Calculated properties

Within PET-MAD-S 1.6 (machine-learned potential), In₆Se₇ (P2₁/m) (-2.25% biaxial strain in the (100) plane) is found to have a V/N of 25.6 A^3/atom. In the lab, unstrained In6Se7 (P21) shows a volume of 25.55 Å³/atom (diffraction).
Within GW (G0W0 from PBE), ordered GaSe₀.₅S₀.₅ (R3m) is found to have a calculated lowest direct bandgap of 2.118 eV.
Within RPBE, B1 ZrN (remark: without LO-TO splitting) is found to have a maximum zone-center phonon frequency (no LO-TO splitting) of 464 cm^-1.
Ge2TiO6 (I4/mmm) was studied in PBEsol, where its density ρ equals 5.857 g cm⁻³, its average nearest-neighbor distance ⟨dNN⟩ equals 2.066 angstrom, its a-axis lattice constant equals 3.381 angstrom, its lattice constant c equals 14.34 angstrom and its mean bond length between the Ge site and its 8 nearest neighbours equals 2.066 angstrom.
SiC (Pmm2) was studied in GFN1-xTB (tight binding), where its DOS near EF (about ±0.2 eV) equals 0.216 states/eV per atom.
Within PBEsol, W₂N (I4₁/amd) (on the lattice of Ti2N) is found to have a DOS near EF (about ±0.2 eV) of 0.721 states/eV per atom.
Within RPBE, PbSi2CGe2 (P3m1) (remark: doubtful: it includes the strain energy of another functional's geometry) is found to have an E_form of 0.34 eV per atom.
Ge3Sb4 (P31c) was studied in PW91 (remark: doubtful: it includes the strain energy of another functional's geometry), where its E_form equals 0.21 eV per atom.
Within LDA, Sn4S3Se5 (Cm) (+1% biaxial strain in the (100) plane) is found to have a calculated Eg of 0.33 eV.
Ga₄TeSeS₂ (P3m1) was studied in r2SCAN+D3(BJ), where its harmonic mean of the directional hole effective masses equals 0.270 m₀.
Ge₄SSe₂Te (Pm) (-1.5% uniaxial strain along [010]) was studied in rev-vdW-DF2 (remark: doubtful), where its CBM effective mass equals 0.25 m₀.
Within r²SCAN, CsCl-type CsAu (Pm-3m) (-1% uniaxial strain along [110]) is found to have a calculated lowest direct bandgap of 2.151 eV.
Within r²SCAN, La₂Y₂Lu₂O₉ (P3m1) (+2.4% uniaxial strain along [0001], other dimensions held) is found to have a CBM effective mass of 1.96 m₀.
KZnP (P63/mmc) was studied in PBE (remark: without LO-TO splitting), where its maximum zone-center phonon frequency (no LO-TO splitting) equals 310 cm^-1.
Ba₂BiNbO₆ (P4/mmm) was studied in optB86b-vdW (remark: doubtful: it includes the strain energy of another functional's geometry), where its E_form equals -2.53 eV per atom.
Within PBEsol, SrZrPd₂Bi₂ (R3m) (+0.5% uniaxial strain along [1-100]) is found to have a V/N of 24.9 A^3/atom.
BiBr₃ (P6₃22) (-3% biaxial strain in the (0001) plane) was studied in rev-vdW-DF2, where its V/N equals 33.1 A^3/atom. As measured, unstrained BiBr3 (C2/m) has a volume of 36.37 Å³/atom (diffraction).
Within r²SCAN, Sr₃ZrTiO₇ (I4mm) (remark: doubtful: it includes the strain energy of another functional's geometry) is found to have an E_form of -3.45 eV per atom.
Within HSE06@PBE, Li₃PS₄ (I-42m) (+1.5% biaxial strain in the (110) plane, other dimensions held) is found to have a calculated Eg of 3.86 eV.
Within MACE-MPA-0 (machine-learned potential), Ti2Nb5 (C2/m) is found to have an E_form of 0.01 eV per atom.
Within GFN1-xTB (tight binding), ordered Si₂.₅Ge₀.₅N₄ (Cc) (+2% biaxial strain in the (001) plane) is found to have a calculated lowest direct bandgap of 3.730 eV.
CrZrCN (P4/mmm) (on the lattice of VZrCN) was studied in LDA, where its DOS near EF (about ±0.2 eV) equals 0.658 states/eV per atom, its mean Fermi velocity ⟨vF⟩ equals 3.310 10⁵ m/s, its spin polarization P close to the Fermi level equals 54.41 % and its largest on-site spin moment equals 2.139 Bohr magnetons.
Within PBE, AgCu₅Sb₂ (Amm2) (+2% biaxial strain in the (001) plane) is found to have a first-shell Sb bond distance (max.) of 3.187 angstrom and an out-of-plane strain normal to (001) of -3.642 %.
AlBN₂ (Amm2) (at 2 GPa) was studied in HSE06@PBE, where its calculated Eg equals 3.90 eV.